First-principles data

crystal; symmetry; case; theory; remark; result; expt.
Cd₂MgBeTe₄; P4̄2m; -; DFT-LDA; doubtful; "relative permittivity ε_r (electronic contribution, averaged over directions) 7.890; orientationally averaged refractive index in the long-wavelength limit 2.809; double refraction (n_e − n_o) 0.018"; -
NiMgO₂; I4₁/amd; +2% biaxial strain in the (001) plane, other dimensions held; DFT (PBEsol); not the ground state; softest optical mode frequency at q = 0 (negative if unstable) 178.6 1/cm; -
Sn₆SiC; P3m1; +1.5% biaxial strain in the (0001) plane; PET-OMat-S (machine-learned potential); -; softest optical mode frequency at q = 0 (negative if unstable) 16.23 1/cm; -
ordered Mg₀.₄Zn₀.₆S₀.₈Se₀.₂; R3m; on the lattice of Mg2Cd3S4Se; r2SCAN meta-GGA; -; softest optical mode frequency at q = 0 (negative if unstable) 40.42 1/cm; -
Mo₅Ta₂; I4/mmm; -; DFT (PBEsol); -; "D(E) averaged from about 0.2 eV below to about 0.2 eV above E_F 0.549 states/eV per atom; Voigt–Reuss–Hill shear modulus 106.5 GPa; polycrystalline Young's modulus (Hill) 281.0 GPa; single-crystal elastic constant C11 446.5 GPa; single-crystal elastic constant C12 170.2 GPa; single-crystal elastic constant C13 168.8 GPa"; -
Na₃KRb₂F₆; C2; -; r2SCAN meta-GGA; -; frequency of the highest optical mode at Γ in the computed cell 375.4 1/cm; -
half-Heusler IrTaGe; -; -; HISS; -; calculated smallest valence-to-conduction band gap at the same k-point 2.934 eV; -
Zn₃Be₃S₂Se₄; Cm; -; HSE06 hybrid DFT; -; calculated smallest valence-to-conduction band gap at the same k-point 3.505 eV; -
Al₂BaS₂Se₂; Cccm; -; PBEsol+D3(BJ); -; ΔE_f -1.48 eV per atom; -
Mg₂Sb₂SeS₃I₂; Cm; -; r2SCAN meta-GGA; -; electron effective mass m* 0.40 m₀; -
SrCuO2; Cmcm; -1% biaxial strain in the (010) plane; HSE06 hybrid DFT; doubtful: a missing or small moment may come from starting with too little spin, or none; D(E) averaged from about 0.2 eV below to about 0.2 eV above E_F 0.129 states/eV per atom; -
TaNb2C3; P4/nmm; -; DFT (PBEsol); -; atomic volume 11.0 Å³/atom; -
ordered In₀.₁₂₅Al₀.₈₇₅N; P3m1; -; DFT (PBEsol); -; atomic volume 11.0 Å³/atom; -
CsIO₃ (cesium iodate); Pmn2₁; -; r2SCAN meta-GGA; -; ΔE_f -1.13 eV per atom; CsIO3 (phase not stated): formation enthalpy = -525.9 kJ/mol (298 K)
VZn2; P6/mmm; on the lattice of VCu2; v2-sregTM; -; calculated bandgap 0.00 eV; -
SrTiF₆ (strontium hexafluorotitanate); R3̄m; -; DFT (PBEsol); -; "single-crystal elastic constant C33 119.9 GPa; single-crystal elastic constant C44 18.38 GPa; Poisson's ratio (Voigt–Reuss–Hill average) 0.386; polycrystalline longitudinal sound velocity 4.556 km/s; v_t (polycrystal) 1.965 km/s; Debye temperature Θ_D from the average sound velocity 282.1 K"; -
Cd2Zn3Al; R-3m; on the lattice of Mg2Zn3Al; HSE06 hybrid DFT; -; calculated bandgap 0.00 eV; -
BaS₂ (barium disulfide); I4/mcm; -; r2SCAN meta-GGA; -; atomic volume 27.7 Å³/atom; BaS2 (C2/c): volume = 29.04 Å³/atom (diffraction)
CsLiHgTe2; Cmme; -; r2SCAN meta-GGA; -; low-frequency dielectric constant 9.2; -
CsRbKNaS2; Pmm2; -; MACE-MPA-0+D3(BJ) (machine-learned potential); -; atomic volume 31.1 Å³/atom; -
ZnPtNbLi; F4̄3m; -; DFT (PBEsol); -; electron effective mass m* 0.21 m₀; -
Nb₄CN₃; Fmm2; -; DFT (PBEsol); -; ΔE_f -1.08 eV per atom; -
ZrHfPbCaO₆; Cm; -; SevenNet-l3i5 (machine-learned potential); -; ΔE_f -2.90 eV per atom; -
PtZr₂HfS₈; C2/m; -; DFT (PBEsol); -; Debye temperature Θ_D from the average sound velocity 259.1 K; -